Computed values

Q: What does DFT (r2SCAN) give for ordered In0.5Al0.5N [R3m, #160]?
A: The lowest zone-centre optic mode frequency (negative when imaginary) is 144.5 cm⁻¹, the mean phonon thermal conductivity κph at a temperature of 300 K is 82.71 W/mK, the κph(300 K) perpendicular to the c axis is 91.05 W/mK, the c-axis κ_lat at room temperature is 66.04 W/mK and the κl,avg (300 K, no isotope scattering) is 83.66 W/mK.

Q: What does PBEsol+SOC give for TaNb2Pt3 intermetallic [P4/mmm, #123]?
A: The computed electronic band gap is 0.00 eV.

Task: estimate the hybrid DFT (HSE06) result for Sr2Li2BrCl5 [P1, #1] (using the Li2Ca2BrCl5 cell parameters).
Answer: computed minimum direct band gap 6.428 eV

Q: What does DFT-PBEsol give for ZnAlAsS [R3m] (+3% biaxial strain in the (10-10) plane, other dimensions held) (remark: without LO-TO splitting)?
A: The maximum zone-center phonon frequency (no LO-TO splitting) is 371 cm⁻¹.

Task: estimate the hybrid DFT (HSE06) result for Au2KPSe4 [I222, #23] (pressure: 3 GPa).
Answer: maximum first-shell P–neighbour separation r_max 2.217 Å and (V − V0)/V0 -13.96 %

Q: What does DFT (r2SCAN) give for AlPS3Se [P1] (+0.8% biaxial strain in the (001) plane)?
A: The static relative permittivity is 7.2.

Q: What does mTASK give for Cu5Au [C2/m]?
A: The N(E) within ~0.2 eV of EF is 0.258 states/eV per atom.

Task: estimate the rVV10 result for RuSeF [P3m1] (on the lattice of RuSF).
Answer: computed electronic band gap 0.00 eV

Task: estimate the DFT (r2SCAN) result for PtAlSi [P4/nmm].
Answer: ab-plane electron-phonon resistivity at room temperature 10.74 μΩ·cm, phonon-limited resistivity along the c axis at room temperature 17.82 μΩ·cm, electron-phonon coupling constant λ 0.549 and electronic mean free path at room temperature 9.740 nm

Q: What does r²SCAN+D3(BJ)-ATM give for MoGaO4F [P4/nmm, #129] (pressure: 8 GPa)?
A: The cell volume per atom is 12.2 Å³/atom.

Q: What does DFT-PBEsol give for ordered Ga0.25Al0.75N [Cm, #8] (-1.5% biaxial strain parallel to (001), zero out-of-plane strain)?
A: The computed minimum direct band gap is 3.648 eV.
Measurements on Ga0.25Al0.75N (alloy, wurtzite, P63mc) find a band gap of 5.25 eV (film, 300 K, deep-UV photoluminescence).

Task: estimate the DFT-PBEsol result for BaAg2AlS4 (barium silver aluminum sulfide) [I222, #23].
Answer: computed electronic band gap 0.00 eV

Task: estimate the DFT-PBEsol result for Li2AgIn intermetallic [F-43m, #216].
Answer: cell volume per atom 17.0 Å³/atom
As measured, it has a volume of 17.74 Å³/atom (diffraction).

Q: What does DFT-PBEsol give for MgCdZn2Se4 (magnesium cadmium zinc selenide) [R3m, #160]?
A: The lowest zone-centre optic mode frequency (negative when imaginary) is 32.18 cm⁻¹.

Task: estimate the PET-OMat-S (machine-learned potential) result for Mn2CrSn intermetallic [F-43m, #216] (remark: without LO-TO splitting).
Answer: maximum zone-center phonon frequency (no LO-TO splitting) 253 cm⁻¹

Task: estimate the HSE06+BSE result for ordered Ga0.875Al0.125N [P3m1, #156].
Answer: n at 589 nm including e–h interaction 2.340

Q: What does DFT-PBEsol give for Cu2SiS3 [Cmc2_1, #36] (uniaxial [100] strain of +1%)?
A: The strain energy Es is 0.581 meV atom⁻¹ and the uniaxial stress σ (positive in tension) is 1.094 GPa.

Q: What does PET-MAD-S 1.6 (machine-learned potential) give for CdCs2GeCl6 [Fm-3m, #225]?
A: The lowest zone-centre optic mode frequency (negative when imaginary) is 38.73 cm⁻¹.

Task: estimate the PET-OMAD-S (machine-learned potential) result for Zn4Pt2GaSi (zinc platinum gallium silicide) [P-6m2, #187].
Answer: C44 29.00 GPa, polycrystalline Poisson's ratio ν (Hill average) 0.355, longitudinal wave velocity of the polycrystalline aggregate 4.283 km/s, S-wave velocity of the polycrystalline material 2.029 km/s and Debye temperature ΘD from the average sound velocity 274.6 K

Task: estimate the PET-MAD-S 1.6 (machine-learned potential) result for ScGaAl2N4 (scandium gallium aluminum nitride) [P4mm, #99].
Answer: E_f -1.28 eV/atom

Q: What does hybrid DFT (HSE06) give for Ti4CuInN2 (titanium copper indium nitride) [P-6m2, #187] (remark: doubtful: it includes the strain energy of another functional's geometry)?
A: The E_f is -1.05 eV/atom.

Task: estimate the DFT-PBEsol result for TaW3 intermetallic [Immm, #71].
Answer: N(E) within ~0.2 eV of EF 0.372 states/eV per atom, Fermi-surface average of vF 7.893 10⁵ m/s, modulus of rigidity (Hill average) 132.8 GPa, isotropic Young's modulus in the Voigt–Reuss–Hill (VRH) scheme 346.2 GPa, polycrystalline Poisson's ratio ν (Hill average) 0.304 and longitudinal wave velocity of the polycrystalline aggregate 4.992 km/s

Q: What does hybrid DFT (HSE06) give for Mo2SnC [P-6m2]?
A: The lowest zone-centre optic mode frequency (negative when imaginary) is 103.3 cm⁻¹.

Q: What does MACE-MPA-0 (machine-learned potential) give for RuNi2Ga3 intermetallic [P4/mmm, #123]?
A: The modulus of rigidity (Hill average) is 57.98 GPa, the isotropic Young's modulus in the Voigt–Reuss–Hill (VRH) scheme is 155.7 GPa, the C11 is 216.9 GPa, the C12 is 140.8 GPa, the C13 is 133.2 GPa and the C33 is 237.0 GPa.